Simulation summary

formula & space group & system & functional & remark & formation energy [eV/atom] & experiment \\
\hline
Ge2P2Te & P-3m1 & - & rSCAN & doubtful: it includes the strain energy of another functional's geometry & 0.14 & - \\
FeB-type titanium monosilicide & Pnma, orthorhombic & - & DFT-LDA & doubtful: it includes the strain energy of another functional's geometry & -0.84 & formation enthalpy -164.6 kJ/mol (298 K) \\
Ba2SrCaTi4O12 & I4/mmm & - & DFT (PBEsol) & - & -3.19 & - \\
sodium barium strontium phosphide Na$_3$BaSr$_2$P$_3$ & Amm2, orthorhombic & - & PBE+D3 & - & -0.87 & - \\
barium zirconium titanium oxide Ba$_2$ZrTiO$_6$ & P4mm, tetragonal & - & r2SCAN meta-GGA & - & -3.51 & - \\
Suzuki-type MnNa$_6$Cl$_8$ & - & - & PET-OMat-S (machine-learned potential) & - & -1.83 & - \\
silver telluride Ag$_4$Te$_3$ & R$\bar{3}$m, rhombohedral & - & r2SCAN meta-GGA & - & -0.02 & - \\
scheelite hafnium germanate & - & - & DFT (PBE) & doubtful: it includes the strain energy of another functional's geometry & -2.52 & - \\
C40 CrSi2 & P6222 & - & r2SCAN meta-GGA & - & -0.24 & formation enthalpy -80 kJ/mol (298 K) \\
PtTe & R-3m & sheet, 1 layer & rev-vdW-DF2 & - & -0.17 & - \\
NiSb2Te4 & R-3m & sheet, 1 layer & rev-vdW-DF2 & - & -0.01 & - \\
CrVO4-type indium vanadate & - & - & DFT (PBE) & doubtful: it includes the strain energy of another functional's geometry & -1.97 & - \\
Al$_5$N$_2$P$_2$As & R3m, rhombohedral & - & DFT (PBEsol) & - & -0.57 & - \\
3R-molybdenum ditelluride & R3m, rhombohedral & - & rVV10 & - & -0.17 & MoTe2 (P21/m): formation enthalpy -84 kJ/mol, or -0.2902 eV/atom (powder, 298.15 K, quoted from O'Hare and Hope) \\
lead tin oxide PbSn$_3$O$_8$ & Cmmm, orthorhombic & - & PBE+D3(BJ) & doubtful: it includes the strain energy of another functional's geometry & -1.57 & - \\
tetragonal silver indium sulfide & - & - & PET-OMat-S+D3(BJ) (machine-learned potential) & - & -0.49 & - \\